Simulation summary

La2Cu7Ga3 (P2/m) by r2SCAN → net spin moment 0.0 μ_B/atom
lutetium oxyselenide (P-3m1) by r²SCANh → atomic volume 16 A^3/atom
Hf4PdCu (Cmmm), (010) surface by r2SCAN → r²SCAN adsorption energy of H -0.87 eV, r²SCAN adsorption energy of N -3.70 eV, difference in adsorption energies (H minus N) at the r²SCAN level 2.831 eV
rock-salt CaO (Fm-3m), no spin by r²SCAN+rVV10 → E_form -3.3 eV atom⁻¹ [measured: CaO (NaCl type, Fm-3m): formation enthalpy = -635.5 kJ/mol, or -3.293 eV/atom]
Zr3Ni4Ge4 (Immm), (001) surface, no spin by r2SCAN → specific surface energy 1.8 J/m2
YWC2 (101) surface (Pnma) by PBEsol → specific surface energy 2.0 J/m2
Sc2V2O7 (C2/m) by r²SCAN+U → D_calc 3.60 g/cm^3
La2CdBi4 (P-4m2) by r²SCAN+rVV10 → mean energy for a set of vacant lattice sites 1.43 eV
lead zirconate (Amm2) by r²SCAN+rVV10 → atomic volume 15 A^3/atom [measured: volume = 14.36 Å³/atom (diffraction)]
ordered ThSb0.5P0.5 (R-3m) by r2SCAN → modulus of elasticity in shear 46 GPa, modulus of elasticity 119 GPa
Tb5Ag2Bi (I4/mcm) by r2SCAN → atomic volume 27 A^3/atom
HfNbGe (101) surface (Pnma) by r2SCAN → work function 4.0 eV
Mg3WN4 (Pmn2_1) by G0W0 with spin-orbit coupling → theoretical band gap 5.2 eV
Tb4Pb2C (I4/mmm), point defect S_i by r2SCAN (remark: 4f moments left out) → binding energy of a single interstitial S atom 1.44 eV, excess volume of the cell with one added S atom over the pristine cell 12.6 Å^3, net cell magnetic moment change ΔM for one added S atom 0.00 μ_B
cobalt hexafluorozirconate (R-3) by r²SCAN+rVV10 → E_form -3.4 eV atom⁻¹
CoTi7(CO3)16 (100) surface (P-1) by r2SCAN → IP 7.6 eV